Q: What does DFT (PBEsol) give for AcCuOTe (space group P4/nmm) (+2% biaxial strain in the (001) plane, other dimensions held) (remark: without LO-TO splitting)?
A: The highest-frequency Γ mode without LO–TO splitting is 380 cm-1.

Task: estimate the r2SCAN0 result for orthorhombic boron thiophosphate (space group I222, #23).
Answer: calculated min. direct gap 4.258 eV
When BPS4 (alloy, Ibam) is measured, the band gap is 3.3 eV (UV-vis-NIR spectroscopy).